According to rVV10, trigonal Sn3TiS5Se3 (P3m1) has a volume per atom of 23.9 A^3/atom.
According to MACE-MPA-0 (machine-learned potential), CaAl2HfO6 (R32) has a volume per atom of 10.1 A^3/atom.
According to DFT-PBEsol, α-LiAlO2 (R-3m) (-2.4% biaxial strain in the (0001) plane) has a volume per atom of 7.7 A^3/atom. Experiment gives unstrained LiAlO2 (P41212) a volume of 10.43 Å³/atom (345 K, diffraction).
At the DFT-PBE level, Sn2Ge3Si3 (Cm) shows a volume per atom of 25.3 A^3/atom.
According to CHGNet 0.3.0 (machine-learned potential), cubic CsSb2Se6 (Fd-3m) (at 4.5 GPa) has a volume per atom of 29.6 A^3/atom.
According to SevenNet-l3i5+D3(BJ) (machine-learned potential), Hf3ZrS8 (P2/m) has a volume per atom of 21.8 A^3/atom.
According to DFT-PBE, monoclinic Nb5VN3 (Cm) (+1.5% biaxial strain in the (001) plane) has a volume per atom of 13.3 A^3/atom.
At the rigid-ion Morse (force field) level, tetragonal Ba2ZrSnO6 (P4/mmm) (at 8 GPa) shows a volume per atom of 13.8 A^3/atom.
According to DFT-PBEsol, cubic BaZrO3 (Pm-3m) (-1% uniaxial strain along [111]) has a volume per atom of 14.6 A^3/atom. In the lab, unstrained BaZrO3 (Pm-3m) shows a volume of 14.73 Å³/atom (diffraction).
At the DFT-PBEsol level, monoclinic MnAu (C2/m) (-0.5% biaxial strain in the (100) plane) shows a volume per atom of 15.5 A^3/atom.
At the rigid-ion Morse (force field) level, alpha-cristobalite SiO2 (P41212) shows a volume per atom of 13.3 A^3/atom. Measurements on it find a volume of 14.27 Å³/atom (diffraction).
At the DFT-PBEsol level, Ni2SSe (R-3m) shows a volume per atom of 13.6 A^3/atom.
At the DFT-PBE level, tetragonal Ba2FeTaO6 (P4/mmm) (+1.2% uniaxial strain along [100]) (remark: not the ground state) shows a volume per atom of 14.0 A^3/atom.
At the MACE-MPA-0 (machine-learned potential) level, BaPbZr2O6 (Pmm2) (-3% biaxial strain in the (001) plane) shows a volume per atom of 15.1 A^3/atom.
According to DFT-PBE, tetragonal LuSiGeNbO8 (I-4m2) has a volume per atom of 11.6 A^3/atom.
According to DFT-PBEsol, HfNiSi2 (Pmm2) has a volume per atom of 14.5 A^3/atom.
According to PET-OMat-S (machine-learned potential), B2 IrAl (Pm-3m) has a volume per atom of 13.7 A^3/atom.
At the MACE-MPA-0 (machine-learned potential) level, tetragonal Li2ZnOSe (P4/mmm) (+1.2% uniaxial strain along [100]) shows a volume per atom of 13.3 A^3/atom.
According to DFT (LDA), In2AlSb3 (P3m1) has a volume per atom of 31.6 A^3/atom.
According to PET-MAD-S 1.6 (machine-learned potential), cubic La3Sn (Pm-3m) has a volume per atom of 32.3 A^3/atom. As measured, it has a volume of 33.65 Å³/atom (diffraction).
At the DFT-PBE level, trigonal PtSn2 (P31m) shows a volume per atom of 23.4 A^3/atom. When PtSn2 (Fm-3m) is measured, the volume is 22.19 Å³/atom (diffraction).
At the DFT-PBE level, zinc blende HgSe (F-43m) (+1.2% biaxial strain in the (111) plane) shows a volume per atom of 31.1 A^3/atom. Measurements on unstrained HgSe (F-43m) find a volume of 27.98 Å³/atom (diffraction).
According to DFT-PBEsol, orthorhombic Ni4ZnO5 (Immm) (-1.5% biaxial strain in the (001) plane) has a volume per atom of 8.9 A^3/atom.
At the DFT-PBEsol level, Ag3Cu3SnSb (Pmm2) shows a volume per atom of 16.4 A^3/atom.